DFT results

## B2 ScAl in Pm-3m
r2SCAN meta-GGA results
volume: 19.1 Å³/atom

## orthorhombic CrK₂Se₂ in No. 72
r2SCAN+rVV10 results
volume: 29.5 Å³/atom

## hexagonal SnPdTm in No. 189
DFT (PBE) results
formation energy: -0.92 eV/atom

## triclinic Sr₂PO₃F₃ in No. 2
HSE06 hybrid DFT results
calculated least direct gap: 7.42 eV

## monoclinic Fe₂CaO₄ in No. 9
DFT (PBE) results
density: 3.34 g/cm³
energy above competing phases: -24 meV/atom
cohesive energy: 5.28 eV/atom
measured: Fe2CaO4 (Pnma): density 4.68 g/cm³

## orthorhombic WCu₂O₄ in No. 42
r2SCAN meta-GGA results
formation energy: -1.49 eV/atom

## LiCu(BF4)F2 in C2/m
r2SCAN meta-GGA results
remark: the magnetic order is undecided
largest atomic moment: 0.76 μB
magnetisation: 0.09 T
lead of parallel spins over the best other order: 0.0 meV per magnetic atom

## Cs2RbBr3 in P4/mmm
an optimally tuned hybrid (PBE-based, with a spin-orbit correction) results
calculated excess of the least direct gap over the band gap, by the optimally tuned hybrid: 0.00 eV

## orthorhombic NpCuCsSe₂S in No. 63
r2SCAN meta-GGA results
density: 6.11 g/cm³
energy above competing phases: -3 meV/atom
cohesive energy: 4.30 eV/atom

## monoclinic CrInFe₂S₆ in No. 15
r2SCAN meta-GGA results
net magnetic moment: 0.00 μB/atom

## Ti2NiCu in Pmm2
r2SCAN meta-GGA results
density: 6.62 g/cm³
energy above competing phases: 51 meV/atom
cohesive energy: 4.70 eV/atom
states at Fermi level: 0.54 per eV per atom

## monoclinic Mo₂Fe₂Tl₃O₁₃ in No. 8
r2SCAN+U results
calculated least direct gap: 0.66 eV

## orthorhombic Ba₂RaCl₆ in No. 71
r2SCAN0 results
volume: 33.6 Å³/atom

## Li5Ni13O18 in I41/amd
r2SCAN+U results
density: 5.77 g/cm³
energy above competing phases: 32 meV/atom
states at Fermi level: 0.17 per eV per atom

## triclinic MnAsO₄ in No. 2
r2SCAN+U results
formation energy: -1.65 eV/atom

## tetragonal MnCuTl₂Cl₆ in No. 128
r2SCAN+U results
density: 5.03 g/cm³
energy above competing phases: 11 meV/atom

## rhombohedral Fe₆Sr₅O₁₈ in No. 160
r2SCAN meta-GGA results
formation energy: -2.05 eV/atom

## triclinic Co₂Ag₃F₇ in No. 2
r2SCAN+U results
formation energy: -1.73 eV/atom

## Ir2Sb in Fm-3m
DFT (PBE) results
formation energy: 0.18 eV/atom

## LiTlCl2 in I4/mcm
r2SCAN+rVV10 results
net magnetic moment: 0.00 μB/atom

## cubic Hf₃LiH₈ in No. 221
r2SCAN meta-GGA results
density: 9.01 g/cm³
cohesive energy: 3.80 eV/atom
states at Fermi level: 0.14 per eV per atom

## hexagonal Ir₃B₂ in No. 194, no spin
r2SCAN meta-GGA results
formation energy: 0.01 eV/atom

## orthorhombic CoO₂ in No. 60
r2SCAN meta-GGA results
volume: 8.4 Å³/atom
measured: CoO2 (Cm): volume 10.12 Å³/atom (diffraction)

## monoclinic Ti₂CrNaO₆ in No. 12
r2SCAN+rVV10 results
remark: the magnetic order is undecided
largest atomic moment: 2.36 μB
magnetisation: 0.28 T
lead of parallel spins over the best other order: 0.0 meV per magnetic atom

## monoclinic IrFeCa₂O₆ in No. 14
r2SCAN meta-GGA results
formation energy: -2.08 eV/atom

## rhombohedral DyLiK₂Br₆ in No. 146
r2SCAN+rVV10 results
volume: 33.0 Å³/atom

## monoclinic BiLa₂LiI₆ in No. 8
r2SCAN+D4 results
volume: 39.7 Å³/atom

## cubic Ti₃MgC in No. 221
r2SCAN meta-GGA results
net magnetic moment: 0.00 μB/atom

## Ba2Fe2O5 in Cmcm
r2SCAN+U results
formation energy: -2.30 eV/atom

## tetragonal Ta₂SrO₆ in No. 123
r2SCAN meta-GGA results
formation energy: -3.27 eV/atom

## monoclinic IrTeCl in No. 10
r2SCAN+rVV10 results
net magnetic moment: 0.00 μB/atom

## rhombohedral Al₂MgSe₄ in No. 166
r2SCAN+rVV10 results
volume: 23.9 Å³/atom